Computed values

Q: What does DFT-r2SCAN give for SrCa₃Au₄P₄ [C2/m]?
A: The calculated band gap is 0.0 eV.

Task: estimate the SevenNet-l3i5 (machine-learned potential) result for K₂CdPbO₄ [P2/m].
Answer: shear modulus (Hill average) 30.69 GPa, Young's modulus (Hill average) 79.78 GPa, Poisson's ratio (Hill average) 0.300, longitudinal speed of sound in a polycrystal 4.253 km/s, transverse speed of sound in a polycrystal 2.275 km/s and elastic Debye temperature 299.2 K

Q: What does DFT-r2SCAN give for TiAl [Pnma]?
A: The density of states within about 0.2 eV of the Fermi level is 0.560 states/eV per atom, the shear modulus (Hill average) is 73.88 GPa, the Young's modulus (Hill average) is 184.7 GPa, the energy relative to the P4/mmm structure is 24.47 meV/atom, the Poisson's ratio (Hill average) is 0.250 and the longitudinal speed of sound in a polycrystal is 7.566 km/s.
In the lab, TiAl (P4/mmm) shows a Young's modulus of 176 GPa (polycrystal, 298 K, stoichiometric binary). In the lab, TiAl (γ, P4/mmm) shows a shear modulus of 75.7 GPa (298 K) and a Poisson's ratio of 0.238.

Q: What does PBE0-1/3 give for Al6As5Sb [P3m1] (-1.5% biaxial strain in the (0001) plane)?
A: The calculated smallest direct gap is 2.770 eV.

Task: estimate the DFT-r2SCAN result for MoSe₃ [P2₁/c].
Answer: volume 23 Å³ per atom

Q: What does DFT-r2SCAN give for Mo2SiGe3 [C2]?
A: The volume is 15 Å³ per atom.

Q: What does SevenNet-0 (machine-learned potential) give for Y2Ir2Ga [Immm]?
A: The volume is 21 Å³ per atom.

Q: What does BEEF-vdW give for PtPd₂Al [I4/mcm]?
A: The density of states within about 0.4 eV of the Fermi level is 0.620 states/eV per atom.

Task: estimate the HSEsol result for Nb₃Mo [P4/mmm].
Answer: density of states within about 0.4 eV of the Fermi level 0.961 states/eV per atom

Q: What does MEAM (force field) give for dhcp Pd (uniaxially strained by +1.6% along [112̄0])?
A: The volume is 15 Å³ per atom.
As measured, unstrained Pd (Fm-3m) has a volume of 14.71 Å³/atom (diffraction).

Task: estimate the DFT-HSE06 result for Pd₁₀ZnHg [C2/m].
Answer: volume 15 Å³ per atom

Q: What does HSE06+BSE give for LaScGeO₅ [C2/c]?
A: The refractive index at 589 nm with excitons is 2.028.